Calculated properties

r²SCAN+U+rVV10 gives tetragonal FeCl₂ (iron(II) chloride) [I4̄2d, No. 122] a magnetic moment per atom of 0.00 μ_B/atom. When FeCl2 (R-3m) is measured, the saturation moment per atom is 1.467 μB (single crystal, in a saturating field, 4.2 K, saturation magnetisation above the metamagnetic transition).

SCAN predicts that rutile germanium oxide has a magnetic moment per atom of 0.00 μ_B/atom.

r²SCAN+rVV10 predicts that monoclinic PdS₆TaY₂ [P2₁/m, No. 11] has a magnetic moment per atom of 0.00 μ_B/atom.

GGA-PBEsol predicts that orthorhombic chromium mononitride [Pmmn, No. 59] has a magnetic moment per atom of 0.00 μ_B/atom.

r2SCAN meta-GGA gives ReMn2AlC [P4/mmm] a magnetic moment per atom of 0.00 μ_B/atom.

r2SCAN meta-GGA gives Si3O6Br [C2/m] a magnetic moment per atom of 0.00 μ_B/atom.

r2SCAN meta-GGA gives Os2FeGe [Fm-3m] a magnetic moment per atom of 1.03 μ_B/atom.

r²SCAN+rVV10 gives AcAgCdSb2 [P3m1] a magnetic moment per atom of 0.00 μ_B/atom.